C14H14N4O6 in P-1, -1.2% uniaxial strain along [010] / PET-OMat-S+D3(BJ) (machine-learned potential) / cell volume per atom: 9 Å^3/atom [experiment: unstrained C14H14N4O6 (P-1): volume = 9.08 Å³/atom (100 K, diffraction)]
ReFe in C2/m, on the lattice of MnFe / DFT (PBEsol) / average distance from each atom to its closest neighbor: 2.325 Å / mean Re-site bond distance (CN = 12): 2.431 Å
Au2Pb in Fd-3m, -1.5% biaxial strain in the (001) plane / EAM (force field) / E_strained − E_unstrained: 2.834 meV/atom / average of the two in-plane principal stresses (tension taken as positive): -1.459 GPa
NaScO2 in R-3m / PBEsol+U / electron effective mass: 0.46 m₀